Q: What does CHGNet 0.3.0 (machine-learned potential) give for VCr2GaO6 (R3) (remark: not the ground state; without LO-TO splitting)?
A: The ω_max(Γ) is 548 cm⁻¹.

Q: What does DFT-PBEsol give for MnFeCo3Ni3 (Cmmm)?
A: The E_f is -0.01 eV per atom.

Task: estimate the DFT-r2SCAN result for AlNiO3 (R3c) (same cell size and shape as TiNiO3).
Answer: B_0 120 GPa

Q: What does DFT-r2SCAN give for Sc3RuCoGa4 (P-6)?
A: The V/N is 16.3 Å^3/atom.

Q: What does rVV10 give for C23H11F5Se2S2 (P-1)?
A: The electron effective mass is 4.53 m_e.

Q: What does vdW-DF-cx give for Cu6Pd2Sn3Sb (Pmm2) (remark: doubtful: it includes the strain energy of another functional's geometry)?
A: The E_f is 0.06 eV per atom.

Task: estimate the mBEEF result for MgAg2C2O6 (P-3) (remark: doubtful).
Answer: directionally averaged hole effective mass (harmonic mean) 2.285 m_e

Q: What does HSE12 give for Ti2MoC2 (P-6m2)?
A: The D(E) averaged from about 0.2 eV below to about 0.2 eV above E_F is 0.267 states/eV per atom.

Q: What does rVV10 give for UPt2 (Cmcm)?
A: The magnetic moment per atom is 0.42 μ_B/atom.

Q: What does DFT-PBEsol give for InAlWO6 (P-31c) ((11-20)-plane biaxial strain: +1.2%) (remark: doubtful)?
A: The directionally averaged hole effective mass (harmonic mean) is 1.934 m_e.

Task: estimate the PET-OMat-S (machine-learned potential) result for ordered Si0.5Sn0.5 (Cm) ((001)-plane biaxial strain: -0.5%).
Answer: V/N 30.2 Å^3/atom

Task: estimate the DFT-PBEsol result for Cs2US4 (I4/mmm).
Answer: lowest Γ-point phonon frequency excluding acoustic modes (imaginary reported as negative) 48.48 cm⁻¹

Task: estimate the PET-MAD-S 1.6 (machine-learned potential) result for La2Cu6In (P-3m1) (remark: without LO-TO splitting).
Answer: ω_max(Γ) 185 cm⁻¹

Task: estimate the HSE06+D3(BJ) result for C12H9NOS2 (P2_1/c) (remark: doubtful: the cell isn't fully relaxed).
Answer: V/N 10.8 Å^3/atom
Measurements on it find a volume of 11.04 Å³/atom (100 K, diffraction).

Task: estimate the PET-OMAD-S (machine-learned potential) result for BaIr2BAs (I4mm) (+3.6% [110]/[001] shear strain).
Answer: strain energy 3.175 meV per atom and shear stress σ_s 1.506 GPa

Q: What does DFT-PBEsol give for Cs3H2F (Cmcm)?
A: The directionally averaged hole effective mass (harmonic mean) is 0.797 m_e and the total energy with respect to the I4/mmm-ordered phase is -1.272 meV per atom.

Task: estimate the DFT-HSE06 result for Sc4HfTaCo6 (I4/mmm).
Answer: V/N 16.1 Å^3/atom

Q: What does DFT-PBEsol give for HfFe4Zr (F-43m) (-2% uniaxial strain along [001])?
A: The strain energy is 2.651 meV per atom and the σ (uniaxial, tension positive) is -2.948 GPa.

Task: estimate the vdW-DF-cx result for Ga4NP2As (P3m1) (on the lattice of Al4NP2As).
Answer: D(E) averaged from about 0.2 eV below to about 0.2 eV above E_F 0.053 states/eV per atom

Task: estimate the PBEsol+DMFT result for MnFe8Pt (Cmmm).
Answer: largest persistent d-electron local moment in the paramagnet 3.283 μ_B and largest equal-time local magnetic moment of any d shell 3.500 μ_B

Q: What does DFT-PBEsol give for Sc2AlGaN4 (Pm) (at 20 GPa)?
A: The theoretical direct gap E_g,dir is 1.926 eV.

Q: What does DFT-PBEsol give for Zr2HfCu3 (P4/mmm)?
A: The B_0 is 134 GPa.

Q: What does OFR2 give for MnFeSi2 (P2_1)?
A: The magnetic moment per atom is 0.68 μ_B/atom.

Q: What does DFT-r2SCAN give for LiNbIrAl (P4_222)?
A: The V/N is 14.8 Å^3/atom.